DFT results

Experimentally, Sr2TiO4 (I4/mmm) has a static permittivity of 37 (ceramic, microwave frequency). PBE0 predicts that Ruddlesden-Popper Sr2TiO4 in I4/mmm has a low-frequency dielectric constant of 66.5.

When SnNbNi2 (Fm-3m) is measured, the volume is 14.58 Å³/atom (diffraction). r2SCAN+D3 gives L21 SnNbNi₂ a cell volume per atom of 14.3 Å^3/atom.

Measurements on GaN (P63mc) find a shear modulus of 121 GPa (hexagonal, Voigt average of measured single-crystal stiffnesses), a Young's modulus of 294 GPa, a Poisson's ratio of 0.23 (wurtzite), a C11 of 390 GPa (wurtzite, single crystal, bulk), a C12 of 145 GPa (single crystal, 300 K) and a C13 of 106 GPa (wurtzite, single crystal, bulk). rev-vdW-DF2 gives gallium mononitride an isotropic shear modulus of 105 GPa, a polycrystalline elastic modulus E of 263 GPa, a Poisson's ratio of a randomly oriented polycrystal of 0.252, an elastic constant C11 of 331 GPa, an elastic constant C12 of 118 GPa and an elastic constant C13 of 83.0 GPa.

Experimentally, Er (P63/mmc) has a shear modulus of 30.2 GPa, a Young's modulus of 73.1 GPa (polycrystal, 298 K), a Poisson's ratio of 0.237 (298 K), a C11 of 83.67 GPa (hcp, 300 K), a C12 of 30.5 GPa (hcp, single crystal, 298 K, adiabatic) and a C13 of 22.7 GPa (hcp, single crystal, 298 K, adiabatic). rVV10 gives hcp elemental erbium an isotropic shear modulus of 29.9 GPa, a polycrystalline elastic modulus E of 74.0 GPa, a Poisson's ratio of a randomly oriented polycrystal of 0.239, an elastic constant C11 of 87.0 GPa, an elastic constant C12 of 27.9 GPa and an elastic constant C13 of 25.6 GPa.